Simulation summary

Crystal	Symmetry	Case	Theory	Remark	Result	experiment
Ga2PSb	P3m1	(11-20) surface, 8.3 Å film	GGA-PBE	-	theoretical minimum direct energy gap 1.205 eV	-
SnSi3GeC3	Cm	-	GGA-PBE	-	DOS near E$_{F}$ (about ±0.4 eV) 0.046 states/eV per atom	-
TiNbB4	P6/mmm	neutral C interstitial, 24-atom cell	r²SCAN	-	largest displacement of a host atom 0.163 Å	-
YAP (yttrium monoaluminate)	-	-	GGA-PBEsol	-	cell volume per atom 10 A^3/atom	YAlO3 (P63/mmc): volume = 12.34 Å³/atom (diffraction)
monoclinic Al$_{2}$ZnNiZr$_{2}$	C2/m, no. 12	-	vdW-DF-C09	-	DOS near E$_{F}$ (about ±0.2 eV) 0.735 states/eV per atom	-
cubic AlGa$_{3}$N$_{4}$	P$\bar{4}$3m, no. 215	neutral antisite Ga on the Al sublattice, 32-atom simulation cell	HSE06@PBE	-	theoretical largest gap near E$_{F}$ 3.267 eV; theoretical energy of the lowest unoccupied state relative to the highest occupied state 3.267 eV	Al0.25Ga0.75N (alloy): optical gap = 4.2 eV (film, nanostructure, 10 K, approximate absorption edge, waveguide layer in GaN quantum dot heterostructure, photoluminescence excitation)
Ag2CuSn	P21/m	-	GGA-PBEsol	-	cell volume per atom 17 A^3/atom	-
Cd2SeTe	P1	neutral O interstitial, 24-atom cell, from the pure elements	GGA-PBE	doubtful: it includes the strain energy of another functional's geometry	E$_{f}$ 0.1 eV	-